Simulation summary

Y2GaScAs4 in P3m1, no. 156 (at 3 GPa) was studied in B3PW91 (remark: doubtful: the step to a band edge, which was taken from another method's bands, may not hold here), where its calculated minimum direct energy gap equals 0.821 eV.
Ta2O5 in Cmmm, no. 65 (+2% biaxial strain in the (100) plane, other dimensions held) was studied in GLLB-SC, where its calculated minimum direct energy gap equals 4.774 eV. Experimentally, unstrained Ta2O5 (Amm2) has a band gap of 4.0 eV (powder, diffuse reflectance).